formula; symmetry; theory; bulk modulus B0 [GPa]; experiment
c-Si; -; GGA-PBE; 89; bulk modulus = 97.88 GPa (diamond)
RhIrAl2; P4/mmm, No. 123; GGA-PBE; 213; -
AuCu I; -; GGA-PBEsol; 175; AuCu (alloy, Fm-3m): bulk modulus = 163 GPa ((C11+2C12)/3 from measured elastic constants)
ZrTaCN; P4/mmm, No. 123; LDA; 318; -